Simulation summary

Experiment gives unstrained TiO2 (P42/mnm) a volume of 10.41 Å³/atom (diffraction). According to GFN1-xTB (tight binding), TiO2-II (Pbcn) (+1% uniaxial strain along [001]) has a volume per atom of 9.2 Å^3/atom.
At the r2SCAN level, Ba2CoVO6 (Pmm2) shows a net magnetic moment μ of 0.32 Bohr magnetons per atom.
Measurements on unstrained Ti2O3 (R-3c) find a volume of 10.44 Å³/atom (diffraction). According to PBE, corundum-type Ti2O3 (uniaxially strained by -1% along [11-20]) has a volume per atom of 10.5 Å^3/atom.
According to PBE+D3, a two-dimensional crystal of BiSbTe3 (both in-plane lattice constants changed by +1.5%) has a calculated band gap of 0.57 eV.
According to PBEsol, PtPd3Si4 (P4mm) (remark: doubtful: it includes the strain energy of another functional's geometry) has a ΔEf of -0.59 eV atom⁻¹.
According to PBE, Ga5AlN5P (Cm) (uniaxially strained by +0.5% along [010]) has a distance from nitrogen to the furthest atom in its first coordination sphere of 2.090 Å and an avg. transverse strain εT of -0.122 %.
According to PET-OMat-S (machine-learned potential), BiAlO3 (P6_3/mmc) has a volume per atom of 13.1 Å^3/atom.
At the r2SCAN level, K2BiPb3 (R-3m) (remark: doubtful) shows a DOS near EF (about ±0.2 eV) of 0.463 states/eV per atom.
At the r2SCAN level, NbNiV2Si4 (Pmm2) shows a DOS near EF (about ±0.2 eV) of 0.423 states/eV per atom.
According to r2SCAN, SnWO5 (Pm) (+2.25% equibiaxial strain in (010), other strain components zero) (remark: doubtful) has a hole conductivity effective mass (directional harmonic mean) of 1.995 m_e and a strain energy per atom of 12.93 meV per atom.
According to PET-MAD-S 1.6 (machine-learned potential), InTe2 (P-3m1) ((001) in-plane biaxial strain of +2%) has a mean biaxial stress (tension positive) of 1.356 GPa.
Measurements on CuAsS (Pnma) find a volume of 19.37 Å³/atom (diffraction). At the WC level, lautite (CuAsS) (Pnma) shows a volume per atom of 19.3 Å^3/atom.
According to PET-OMat-S (machine-learned potential), a sheet of Mo2S3Se (+1.5% uniaxial strain along a shortest lattice vector, other dimensions held) has a strain energy per atom of 2.396 meV per atom and a 2D uniaxial stress σ (positive in tension) of 1.685 N/m.
According to Tersoff (force field), wurtzite SiGe (P6_3mc) (uniaxially strained by -1.2% along [11-20]) has a volume per atom of 21.1 Å^3/atom.
At the PET-OMat-S (machine-learned potential) level, CoPdSi (F-43m) shows a compression modulus of 168 GPa.
At the PBEsol level, a two-dimensional crystal of SnPtTe4 shows a work function φ of 4.72 eV.